DFT results

According to PBEsol, Co₆TiSiGe₅ in P6mm has a density of states within about 0.4 eV of the Fermi level of 0.778 states/eV per atom, a spin polarisation near the Fermi level of -0.49 % and a largest spin moment on one atom of 0.136 μB.
At the revPBE level, TaNb₂N₃ in C2/m (under 5 GPa) shows a density of states within about 0.4 eV of the Fermi level of 0.411 states/eV per atom.
According to rVV10, TlSbSeTe in Pmm2 has a density of states within about 0.4 eV of the Fermi level of 0.505 states/eV per atom.
According to LAK, HfVN₂ in P4/mmm (moments aligned ferromagnetically) has a density of states within about 0.4 eV of the Fermi level of 0.353 states/eV per atom, a spin polarisation near the Fermi level of 51.67 % and a largest spin moment on one atom of 1.994 μB.
At the PBEsol level, BiRuO₃ in P4mm shows a density of states within about 0.4 eV of the Fermi level of 0.549 states/eV per atom.
At the TPSS level, AgCuAs₂S₂ in Pmn2₁ ((010)-plane biaxial strain: -3%, cell clamped out of plane) shows a density of states within about 0.4 eV of the Fermi level of 0.076 states/eV per atom.
According to r2SCAN, Ru₄PdNi₃Si₄ in Pm (uniaxial strain ∥ [010]: +0.5%) has a density of states within about 0.4 eV of the Fermi level of 0.670 states/eV per atom, an energy relative to the unstrained cell of 0.216 meV/atom and a uniaxial stress, positive in tension of 1.216 GPa.
According to PBE, CoZnO₂ in P3m1 (P3m1 chemical order, 33% hetero-pairs) (remark: doubtful) has a density of states within about 0.4 eV of the Fermi level of 0.433 states/eV per atom and a spin polarisation near the Fermi level of -75.53 %.
According to RPBE, BaAuFeAs₂ in F222 has a density of states within about 0.4 eV of the Fermi level of 0.412 states/eV per atom and a largest spin moment on one atom of 3.029 μB.
According to PW91, ZrCo6Ge3Si3 in P-6m2 has a density of states within about 0.4 eV of the Fermi level of 0.679 states/eV per atom.
According to r2SCAN, face-centered cubic cobalt (moments aligned ferromagnetically) has a density of states within about 0.4 eV of the Fermi level of 0.725 states/eV per atom, a spin polarisation near the Fermi level of -65.41 %, a largest spin moment on one atom of 1.892 μB, a Drude plasma energy (mean over directions) of 7.943 eV and a resistivity times mean free path, ρλ (mean over directions) of 5.875 10⁻¹⁶ Ω m². As measured, Co (P63/mmc) has a plasma energy of 3.97 eV (Drude fit by eye to infrared optical constants) and a product of resistivity and mean free path of 12.2 10⁻¹⁶ Ω m² (film, by Fuchs' model, Fuchs-Sondheimer fit of resistivity against thickness). As measured, Co (cubic close-packed (fcc), nanocrystalline, Fm-3m) has an ordered moment of 1.8 μB (film, 21.6 nm, for Co, 300 K, SQUID magnetometry).
According to WC, Fe₃GaC in Pm3̄m (moments aligned ferromagnetically) has a density of states within about 0.4 eV of the Fermi level of 0.901 states/eV per atom, a spin polarisation near the Fermi level of -37.35 % and a largest spin moment on one atom of 1.117 μB.
According to revPBE, Na₂Mn₂PAs in P4mm (moments aligned ferromagnetically) has a density of states within about 0.4 eV of the Fermi level of 0.566 states/eV per atom, a spin polarisation near the Fermi level of -17.72 % and a largest spin moment on one atom of 1.587 μB.
At the PBE level, Pb2Si6CGe7 in P3m1 (at 1 GPa) shows a density of states within about 0.4 eV of the Fermi level of 0.199 states/eV per atom.
According to revPBE, RuCo₂NiSi₈ in C2/m (+0.5% equibiaxial strain in (010)) (remark: doubtful: the average over energy may be far from the value at the Fermi level itself, and can even change the other way) has a density of states within about 0.4 eV of the Fermi level of 0.393 states/eV per atom.
At the PBE+D3(BJ) level, Ti₃ReS₈ in P6̄m2 (cell parameters taken from Mo₃ReS₈) (remark: doubtful) shows a density of states within about 0.4 eV of the Fermi level of 0.421 states/eV per atom and a spin polarisation near the Fermi level of 7.02 %.
According to LDA, W₂Mo₂GeSi₇ in Pm has a density of states within about 0.4 eV of the Fermi level of 0.140 states/eV per atom.
According to revTPSS, W₂SO₉ in Cmmm has a density of states within about 0.4 eV of the Fermi level of 0.138 states/eV per atom.
According to LDA, TiSeTe in Pm has a density of states within about 0.4 eV of the Fermi level of 0.467 states/eV per atom.
At the PBEsol level, HfMo₅N₆ in P3̄1m shows a density of states within about 0.4 eV of the Fermi level of 0.476 states/eV per atom.
According to PBEsol, PbSn₃Se₈ in Cmmm has a density of states within about 0.4 eV of the Fermi level of 0.506 states/eV per atom.
At the WC level, HfMoCo2Si2 in Pmc21 (-1.5% biaxial strain in the (001) plane) shows a density of states within about 0.4 eV of the Fermi level of 0.560 states/eV per atom.
According to LDA, Cu (copper) in P4₁32 has a density of states within about 0.4 eV of the Fermi level of 0.326 states/eV per atom.
According to LDA, IrNi₂ in I4/mcm has a density of states within about 0.4 eV of the Fermi level of 1.670 states/eV per atom, a spin polarisation near the Fermi level of -15.87 % and a largest spin moment on one atom of 0.333 μB.